Computed values

- Ti2Ta2Zn (space group Fmmm), (001) surface, 11.0 Å film: DFT (PBEsol) calculated VBM–CBM gap 0.00 eV
- Zn2HgSe2Te (space group P3m1), (11-20) surface plane, film thickness 4.2 Å: r2SCAN meta-GGA calculated VBM–CBM gap 2.18 eV
- Cu2BaSb2Se6 (space group P-1), (010) surface plane, film thickness 6.8 Å: DFT-LDA calculated VBM–CBM gap 0.52 eV
- InSc2N3 (space group P4/nmm): MS-B86bl calculated VBM–CBM gap 0.49 eV
- AlCu3Ag2, slab cut parallel to the (001) plane, ≈13-Å-thick layer with the outermost Ag substituted by Pt, indices in the ordered crystal's lattice basis: r2SCAN meta-GGA calculated VBM–CBM gap 0.00 eV
- V3Ti (space group Cmcm), (001) surface plane, film thickness 6.3 Å: DFT (PBEsol) calculated VBM–CBM gap 0.00 eV
- AuK5Cl4 (space group C2/m), (100) surface plane, film thickness 12.9 Å: HSE12s+SOC calculated VBM–CBM gap 2.82 eV
- Sn2Ni3 (space group R-3m), (10-11) surface plane, film thickness 13.2 Å: HSE06 hybrid DFT calculated VBM–CBM gap 0.00 eV
- alpha-titanium: HSE06 hybrid DFT calculated VBM–CBM gap 0.00 eV; vs observed: band gap 0 eV (a metal, no gap)
- Ag2SbF8 (space group C2/m), (001) surface, 8.8 Å film: HSE06 hybrid DFT calculated VBM–CBM gap 0.72 eV
- NiGe4 (space group P4/nbm), (001) surface, 10.4 Å film: DFT-LDA calculated VBM–CBM gap 0.00 eV
- InZn3 (space group Cmcm), (001) surface plane, film thickness 8.4 Å: HSE06 hybrid DFT calculated VBM–CBM gap 0.00 eV
- ordered Ga0.5Al0.5Sb (space group Pmn21), (100) surface plane, film thickness 4.3 Å: HSE06 hybrid DFT calculated VBM–CBM gap 2.04 eV
- In2MgSe2Te2 (space group C2): DFT (PBEsol) calculated VBM–CBM gap 1.00 eV
- In3Zr5, slab cut parallel to the (110) plane, thickness ≈ 8 Å, indexed as {101} in the underlying tetragonal cell, Al substituted for the outermost In: r2SCAN meta-GGA calculated VBM–CBM gap 0.00 eV
- AlIn4P2Sb3 (space group Cm), (010) surface plane, film thickness 6.5 Å: HISS calculated VBM–CBM gap 1.02 eV
- CuScSrTe3 (space group P21/m), (010) surface plane, film thickness 4.2 Å: MS1 calculated VBM–CBM gap 2.11 eV
- Ga5As4Sb (space group I-4), (100) surface, 13.6 Å film: sX-LDA calculated VBM–CBM gap 1.24 eV
- Al4CO4 (space group Cmc21): AM05 calculated VBM–CBM gap 3.92 eV
- Sn4CuNi2 (space group R-3m), (10-11) surface plane, film thickness 10.7 Å: HSE12s calculated VBM–CBM gap 0.00 eV
- AlIn4P4As (space group I-4m2), (100) surface plane, film thickness 6.2 Å: HSE06 hybrid DFT calculated VBM–CBM gap 0.88 eV
- YMn2Si2 (space group I4/mmm), (100) surface, 7.7 Å film: HSE12 calculated VBM–CBM gap 0.00 eV
- Bi2BaF12 (space group P-1): HSE06+D3(BJ) calculated VBM–CBM gap 4.89 eV
- ZnLaPO (space group P4/nmm), (100) surface plane, film thickness 10.0 Å: HSE06 hybrid DFT calculated VBM–CBM gap 1.68 eV; vs observed: bulk ZnLaPO (P4/nmm): band gap 1.5 eV (approximate)
- VNb5 (space group C2/m), (100) surface plane, film thickness 4.8 Å: r2SCAN+SOC calculated VBM–CBM gap 0.00 eV
- Pb7MgSe4S4 (space group Cm): HSE06 hybrid DFT calculated VBM–CBM gap 1.13 eV
- Cu2SiTe3 (space group Cc), (010) surface plane, film thickness 6.2 Å: r2SCAN meta-GGA calculated VBM–CBM gap 0.00 eV
- PdRu3Zr2Si3 (space group Amm2), (010) surface plane, film thickness 5.4 Å: HSE06 hybrid DFT calculated VBM–CBM gap 0.00 eV
- AlCu6Y2 (space group P-3m1), (11-20) surface plane, film thickness 10.7 Å: DFT (PBEsol) calculated VBM–CBM gap 0.00 eV
- IrFe2Zr3 (space group P4/mmm), (110) surface plane, film thickness 9.0 Å: HSE06 hybrid DFT calculated VBM–CBM gap 0.00 eV
- Ga2Mg6N (space group Fm-3m): DFT-LDA calculated VBM–CBM gap 0.00 eV
- AgCu3Ni2Sn2 (space group R-3m): PBEsol+DMFT calculated VBM–CBM gap 0.00 eV